{"compound": "cubic Cr4CN3", "space_group": "Pm-3m, No. 221", "method": "PBEsol", "remark": "not the ground state", "formation energy [eV per atom]": -0.35}
{"compound": "Li5AgCl6", "space_group": "P-3m1", "system": "-1.5% uniaxial strain along [1-100]", "method": "PBEsol", "energy relative to the unstrained structure [meV per atom]": 0.612, "uniaxial stress σ (positive in tension) [GPa]": -0.753}
{"compound": "tetragonal InLiO", "space_group": "P4/mmm, No. 123", "method": "LDA", "formation energy [eV per atom]": -1.36}
{"compound": "monoclinic Pb2ZnS2Se", "space_group": "Cm, No. 8", "method": "PBE", "remark": "doubtful: the cell's symmetry or starting geometry may have kept it from a lower structure", "volume [Å^3/atom]": 25.0}
{"compound": "Cd7ZnSe8", "space_group": "P3m1", "method": "PET-OMat-S (machine-learned potential)", "minimum optical phonon frequency ω_min at the Γ point (imaginary modes negative) [cm⁻¹]": 17.95}
{"compound": "anti-NiAs-type NbN", "system": "at a pressure of 15 GPa", "method": "r2SCAN", "calculated VBM–CBM gap [eV]": 0.00, "measured": "NbN (Fm-3m) at ambient pressure: band gap 0 eV (a metal, no gap)"}
{"compound": "trigonal K2PtC2", "space_group": "P-3m1, No. 164", "system": "ε_biax = +1% in the (0001) plane", "method": "GLLB-SC", "remark": "doubtful: the differences between the cells may be largely numerical noise or rounding", "conduction-band effective mass [m₀]": 0.35}
{"compound": "trigonal Ge3Si", "space_group": "P3m1, No. 156", "system": "strained +2.25% in shear between [0001] and [11-20]", "method": "GFN1-xTB (tight binding)", "energy relative to the unstrained structure [meV per atom]": 1.043, "σ_shear [GPa]": 0.624}
{"compound": "rhombohedral MoSi7C8", "space_group": "R3m, No. 160", "system": "-0.5% [0001] uniaxial strain", "method": "MACE-MPA-0 (machine-learned potential)", "volume [Å^3/atom]": 10.8}
{"compound": "rhombohedral PbCdSSe", "space_group": "R3m, No. 160", "method": "PET-OMat-S (machine-learned potential)", "minimum optical phonon frequency ω_min at the Γ point (imaginary modes negative) [cm⁻¹]": 53.84}
{"compound": "hexagonal WMoS2Se2", "space_group": "P-6m2, No. 187", "method": "HSE06", "calculated Eg^dir [eV]": 1.610, "measured": "WMoS2Se2 (alloy, P63/mmc): optical gap 1.74 eV (nanostructure, UV-Vis absorbance)"}
{"compound": "perovskite YGaO3", "space_group": "Pnma", "method": "r2SCAN+rVV10", "volume [Å^3/atom]": 10.9}